## w-aluminum nitride
PET-OMat-S (machine-learned potential) results
cell volume per atom: 10.6 Å3/atom
lab value: volume = 10.43 Å³/atom (diffraction)